First-principles data

PET-OMAD-S (machine-learned potential) predicts that ellisite (Tl3AsS3) (R3m) (under 2 GPa) has an atomic volume of 24 Å^3/atom. Measurements on Tl3AsS3 (R3m) at ambient pressure find a volume of 26.41 Å³/atom (diffraction).